Simulation summary

At the r2SCAN+rVV10 level, tetragonal CaCdBi2 intermetallic [No. 139] shows a density of 8.22 g/cm³, an energy above competing phases of 5 meV/atom, a cohesive energy of 2.67 eV/atom and a states at Fermi level of 0.21 per eV per atom.

At the r2SCAN+U+rVV10 level, tetragonal Ni7O8 (nickel oxide) [No. 123] shows a volume of 9.3 Å³/atom.

According to r2SCAN, CaCdZn [Pnma] has a net magnetic moment of 0.00 μB/atom.

According to r2SCAN, cubic Ru2ZrIn intermetallic [No. 225] has a volume of 16.8 Å³/atom.

At the r2SCAN+rVV10 level, trigonal Mn2NaAsTe [No. 156] shows a net magnetic moment of 0.00 μB/atom.

According to r2SCAN+U, FeRuO(PO4) [C2/c] has a density of 4.90 g/cm³ and an energy above competing phases of 93 meV/atom.

According to r2SCAN, cubic Pt7In intermetallic [No. 225] has a shear modulus of 56 GPa and a Young's modulus of 156 GPa.

At the r2SCAN level, cubic LuYMn4 intermetallic [No. 216] shows a largest atomic moment of 3.82 μB, a magnetisation of 0.00 T, a size of the spin polarisation at Fermi level of 0.0 % and a lead of parallel spins over the best other order of -278 meV per magnetic atom.

According to r2SCAN, K2Pt3Ge [Cmcm] has a volume of 19.6 Å³/atom.

According to r2SCAN+rVV10, cubic U3Ni3Sb4 (uranium nickel antimonide) [No. 220] has a largest atomic moment of 2.04 μB, a magnetisation of 0.00 T and a lead of parallel spins over the best other order of -3 meV per magnetic atom.

At the r2SCAN level, Ba2Mn2CuAlP4 [P42/nmc] shows a net magnetic moment of 0.00 μB/atom.

According to r2SCAN, monoclinic La2O2(CN2) (lanthanum dioxymonocyanamide) [No. 12] has a formation energy of -2.27 eV/atom.

At the PBE level, cubic Sc2Ni6B (scandium nickel boride) [No. 225] shows a formation energy of -0.51 eV/atom.

At the r2SCAN+U level, monoclinic Sr2NiWO6 (strontium nickel tungstate) [No. 3] shows a density of 5.80 g/cm³ and an energy above competing phases of 266 meV/atom. In the lab, Sr2NiWO6 (tetragonal double perovskite, I4/m) shows a density of 6.97 g/cm³ (powder, nanostructure, 292 K, X-ray density, nanocrystalline, 49 nm crystallites, XRD Rietveld refinement).

At the r2SCAN level, hexagonal LiSrAs (lithium strontium arsenide) [No. 189] shows a volume of 24.0 Å³/atom. Measurements on LiSrAs (Pnma) find a volume of 23.13 Å³/atom (295 K, diffraction).

According to r2SCAN+rVV10, monoclinic Cs2Ag2F9 (cesium silver fluoride) [No. 12] (remark: the magnetic order is undecided) has a largest atomic moment of 0.41 μB, a magnetisation of 0.05 T and a lead of parallel spins over the best other order of 0.0 meV per magnetic atom.

At the PBEsol+DMFT at 600 K, paramagnetic level, MgCrP2O7 [C2] shows a largest instantaneous local moment along one axis by DMFT of 3.97 μB, a paramagnet's largest lasting local moment along one axis by DMFT of 3.9 μB and a gap of the paramagnet by DMFT of 2.8 eV.

According to G0W0 from r2SCAN, rhombohedral Na3CuC4 (sodium copper carbide) [No. 160] (start: r²SCAN) has a least direct gap by G0W0 from r2SCAN of 4.54 eV and an excess of the least direct gap over the band gap by G0W0 from r2SCAN of 0.10 eV.

At the r2SCAN level, cubic VMnOsSi (vanadium manganese osmium silicide) [No. 216] shows a formation energy of -0.45 eV/atom.

According to HSE06, rhombohedral ErTmN2 (erbium thulium nitride) [No. 166] (remark: 4f levels left out) has a calculated least direct gap of 1.45 eV.

At the PBE level, monoclinic La2CoCrO6 (lanthanum cobalt chromium oxide) [No. 14] shows a largest atomic moment of 2.20 μB, a magnetisation of 0.30 T and a lead of parallel spins over the best other order of 21 meV per magnetic atom.

According to HSE06, K2NiF4-type potassium tetrafluorozincate has a net magnetic moment of 0.00 μB/atom.

At the r2SCAN level, hexagonal CeRe3C2 (cerium rhenium carbide) [No. 191] shows a net magnetic moment of 0.00 μB/atom.

According to r2SCAN, hexagonal SrGa2N2 (strontium gallium nitride) [No. 194] has a formation energy of -0.58 eV/atom.

According to r2SCAN, cubic ordered CsSn0.5Ge0.5I3 [No. 225] has a volume of 44.9 Å³/atom.

According to r2SCAN, cubic Cu3S2 (copper sulfide) [No. 216] has a density of 5.34 g/cm³, an energy above competing phases of 18 meV/atom, a cohesive energy of 3.77 eV/atom and a states at Fermi level of 0.70 per eV per atom.

At the r2SCAN+D4 level, 1T-hafnium disulfide shows a volume of 22.8 Å³/atom.

According to HSE06+D3, Y2Pt2GeI [R-3m] (no spin) has a calculated band gap of 0.00 eV.

According to r2SCAN, hexagonal HfPt2B (hafnium platinum boride) [No. 180] has a calculated band gap of 0.00 eV.

At the r2SCAN level, cubic RbAgF3 (rubidium silver fluoride) [No. 221] shows a density of 5.05 g/cm³, a cohesive energy of 3.32 eV/atom and a states at Fermi level of 0.28 per eV per atom.

According to r2SCAN+rVV10, Ba3TaTe5 [P-62m] has a net magnetic moment of 0.11 μB/atom.

According to r2SCAN, monoclinic PdCs2SbP [No. 11] has a net magnetic moment of 0.00 μB/atom.